1. Fe3PtNi2 in P4/mmm, on the lattice of Fe3PtPd2: PBEsol density of states N(E) averaged over approximately EF ± 0.2 eV 0.834 states/eV per atom, spin polarization around the Fermi energy -56.68 %, largest atomic spin magnetic moment 2.900 Bohr magnetons
2. PbGeSi₂N₄O₂ in P1: PBE crystallographic density Dx 4.896 g/cc, mean NN distance 1.744 Å, cell length a 5.176 Å, b-axis lattice constant 5.577 Å, unit-cell edge length c 5.586 Å, mean bond length between the Pb site and its 4 nearest neighbours 2.140 Å
3. IrMn in P4/mmm, -1.2% biaxial strain in the (001) plane: SCAN volume per atom 13 Å³ per atom; vs measured: unstrained IrMn (P4/mmm): volume 13.53 Å³/atom (diffraction)
4. Nb₂MoReSeS₇, two-dimensional (2D) nanosheet, -1.5% biaxial strain in its plane: PBEsol density of states N(E) averaged over approximately EF ± 0.2 eV 0.396 states/eV per atom, E(ε) − E(0) 6.862 meV/atom, average in-plane stress σ2D (+ tensile, − compressive) -2.291 N/m